Simulation summary

Within LDA, manganese incorporated on the nickel sublattice in HfZrNi$_{2}$Ge$_{4}$ (No. 99) (1 in every 8 substituted) (remark: doubtful: it includes the strain energy of another functional's geometry) is found to have a substitutional energy of 0.62 eV. A neutral vacant titanium site in MnTiF$_{6}$ (No. 148) (relative to the pure elements, supercell of 32 atoms) was studied in r2SCAN+rVV10 (remark: doubtful: it includes the strain energy of another functional's geometry), where its defect formation energy equals 12.33 eV. The (110) surface of SrSc4Ni5 (P4/mmm) (4.5 Å film) was studied in r2SCAN, where its ⟨d$_{NN}$⟩ equals 2.472 Å, its vertical distance between the film's topmost and bottommost nuclei equals 3.113 Å and its shortest interatomic distance equals 2.324 Å. Se substituting for P (site 4 of 4) in Ga6AlP7 (Imm2) (1 in 14) was studied in HSE06, where its calculated max. energy gap near E$_{F}$ equals 2.016 eV and its calculated E$_{gap}$ (HOMO-LUMO) equals 0.000 eV. A (101) film of NbIr (about 9 Å thick, with Ta for the outermost Nb) was studied in PBEsol, where its ⟨d$_{NN}$⟩ equals 2.684 Å, its thickness excluding van der Waals radii equals 6.762 Å and its substituent–host nearest-neighbor distance in the film equals 2.677 Å. Within r2SCAN, nitrogen incorporated on the oxygen sublattice in K$_{2}$LaO$_{6}$I (No. 225) (N doping level: 4.17%) is found to have a lattice parameter a of 8.514 Å, an average distance from the dopant site to its nearest neighbor of 1.930 Å and a ΔV$_{atom}$/V$_{atom}$ of 0.686 %. La$_{2}$Ir$_{2}$O$_{7}$ (No. 227) was studied in r2SCAN+D3(BJ), where its density of states N(E) averaged over approximately E$_{F}$ ± 0.4 eV equals 0.397 states/eV per atom. the BaMgAg$_{2}$In (100) surface (No. 119) (6.8-Å-thick slab) was studied in LDA (remark: doubtful), where its density of states N(E) averaged over approximately E$_{F}$ ± 0.2 eV equals 0.484 states/eV per atom. the Ca$_{2}$Pd$_{2}$Ga (100) surface (No. 15) (4.8-Å-thick slab) was studied in PBEsol, where its surface energy per unit area equals 0.97 J/m^2. Within r2SCAN, a neutral vacant selenium site (site 2 of 7) in W$_{3}$MoSSe$_{7}$ (No. 6) (relative to the pure elements, supercell of 24 atoms) (remark: doubtful: it includes the strain energy of another functional's geometry) is found to have a defect formation energy of 3.12 eV. Within HSE12s, the YScRhPt (110) surface (No. 99) (7.0-Å-thick slab) (remark: doubtful) is found to have a density of states N(E) averaged over approximately E$_{F}$ ± 0.2 eV of 0.575 states/eV per atom. Within HSE06, a neutral W-on-Se antisite (site 2 of 3) in WSn3S5Se3 (Cm) (24-atom cell) is found to have a density of states N(E) averaged over approximately E$_{F}$ ± 0.4 eV of 0.348 states/eV per atom. the TiPo (10-10) surface (No. 194) (9.7-Å-thick slab) was studied in LDA, where its density of states N(E) averaged over approximately E$_{F}$ ± 0.2 eV equals 1.583 states/eV per atom. Within HLE16, a 2D sheet of Ga$_{2}$TeSe (No. 186) (2-layer slab) is found to have a calculated minimum direct band gap of 1.386 eV. Experimentally, GaTe0.5Se0.5 (alloy, monoclinic, C2/m) has a band gap of 1.8 eV (nanostructure, photoluminescence). Cd$_{3}$Hg$_{2}$ZnTe$_{6}$ (No. 1) was studied in HSE06, where its calculated max. energy gap near E$_{F}$ equals 1.073 eV and its calculated E$_{gap}$ (HOMO-LUMO) equals 1.073 eV. Within PBEsol, K$_{4}$CuAgSb$_{2}$ (No. 12) (remark: doubtful) is found to have an ε$_{∞}$ (isotropic average) of 7.372 and a n$_{avg}$ (long-wavelength limit, mean over directions) of 2.715. Within mBEEF, Ba2SnTeS6 (Pmn21) is found to have an electron effective mass of 0.61 m0. Within HSE06, the MgCu$_{2}$SiSe$_{3}$Te (010) surface (No. 8) (8.2-Å-thick slab) is found to have a calculated minimum direct band gap of 2.555 eV. Gallium incorporated on the boron sublattice in TaAlB (No. 15) (1 in every 10 substituted) was studied in r2SCAN+SOC, where its density of states N(E) averaged over approximately E$_{F}$ ± 0.4 eV equals 0.324 states/eV per atom. A 2D sheet of TiSbSe$_{4}$ (No. 12) (3-layer slab) was studied in LDA, where its vacuum work function equals 5.84 eV. Within vdW-DF2, a thin film exposing the (10-10) face of LaNi$_{2}$Ga (around 11 Å in thickness, indices relative to the ordered structure's axes, outermost La exchanged for Lu) is found to have a vacuum work function of 3.59 eV. the Hf$_{2}$Ta$_{2}$CN$_{3}$ (11-20) surface (No. 164) (4.6-Å-thick slab) was studied in r2SCAN, where its density of states N(E) averaged over approximately E$_{F}$ ± 0.2 eV equals 0.648 states/eV per atom. Within PBEsol, Sc$_{4}$InAlN$_{6}$ (No. 25) is found to have a calculated max. energy gap near E$_{F}$ of 0.582 eV and a calculated E$_{gap}$ (HOMO-LUMO) of 0.582 eV. Within r2SCAN+SOC, neutral antisite rhodium on the magnesium sublattice (next to 8 Mg and 2 Rh) in Mg$_{9}$LaRh$_{3}$ (No. 2) (26-atom simulation cell) is found to have a density of states N(E) averaged over approximately E$_{F}$ ± 0.4 eV of 0.629 states/eV per atom. Ni substituting for Co in SrVCoP2 (I-4m2) (1 in 5) was studied in PBEsol, where its density of states N(E) averaged over approximately E$_{F}$ ± 0.4 eV equals 0.804 states/eV per atom, its spin polarisation near the Fermi level equals 9.73 %, its total spin moment m$_{s}$ of the cell equals 2.977 μ_B and its highest spin magnetic moment among all atomic sites equals 0.520 μ_B. Within PBEsol, Li3CeBi2 (C2/m, No. 12) is found to have a calculated band gap of 0.00 eV. Chlorine incorporated on the sulfur sublattice in TiS (No. 187) (1 in every 27 substituted) was studied in WC (remark: doubtful: it includes the strain energy of another functional's geometry), where its substitutional energy equals 1.40 eV. Phosphorus incorporated on the selenium sublattice (site 2 of 3) in Ba$_{2}$GeSe$_{4}$ (No. 11) (1 in every 16 substituted) was studied in HSE06 (remark: doubtful: it includes the strain energy of another functional's geometry), where its substitutional energy equals 2.37 eV. the Sn$_{2}$Te$_{5}$ (010) surface (No. 12) (8.6-Å-thick slab) was studied in WC, where its VBM depth below vacuum equals 4.71 eV. Within rev-vdW-DF2, a neutral vacant bromine site in RuBr$_{3}$ (No. 193) (24-atom simulation cell) is found to have a density of states N(E) averaged over approximately E$_{F}$ ± 0.4 eV of 0.780 states/eV per atom. the Hf$_{4}$GeSi (101) surface (No. 124) (6.1-Å-thick slab) was studied in r2SCAN, where its surface energy per unit area equals 2.23 J/m^2. A (100) film of VRh8 (about 8 Å thick ({110} on the underlying cubic axes), with Co for the outermost Rh) was studied in r2SCAN (remark: doubtful), where its vacuum work function equals 4.44 eV.